## rhombohedral barium titanate, -1.5% axial strain in the [0001] direction
DFT-PBEsol results
lattice constant a: 5.662 Å
lattice constant c: 6.837 Å
density: 6.121 g/cm³
mean distance to the nearest neighbour: 2.072 Å
shortest distance from Ba to its first shell of neighbours: 2.756 Å
longest distance from Ba to its first shell of neighbours: 2.854 Å
expt.: unstrained BaTiO3 (R3m): a = 5.655, c = 6.955 Å (diffraction); unstrained BaTiO3 (perovskite, P4mm): density 6 g/cm³ (approximate)

## Mn6In2CN [P4/mmm]
DFT-PBE results
remark: doubtful: it includes the strain energy of another functional's geometry
energy of formation: -0.05 eV per atom

## CaPb3 [Pm-3m]
DFT-PBE results
remark: doubtful
density of states within about 0.2 eV of the Fermi level: 0.368 states/eV per atom
mean Fermi velocity: 5.457 10⁵ m/s

## SnGeS4, freestanding sheet, εyy = +2%, other strain components zero, y in-plane and ⊥ shortest lattice vector
DFT-PBE results
ionization potential: 6.58 eV

## SnSi2Ge3 [P3m1], +3% (0001) biaxial strain, out-of-plane dimension fixed
DFT-PBE results
theoretical band gap: 0.00 eV

## WTiSi2 [Pmc21]
DFT (LDA) results
theoretical band gap: 0.00 eV

## MnP-type iron monophosphide [Pnma], (001) in-plane biaxial strain of +3%
DFT-PBEsol results
remark: doubtful
density of states within about 0.2 eV of the Fermi level: 0.314 states/eV per atom

## Al2BN3 [P3m1]
DFT-HSE06 results
theoretical smallest direct gap: 5.840 eV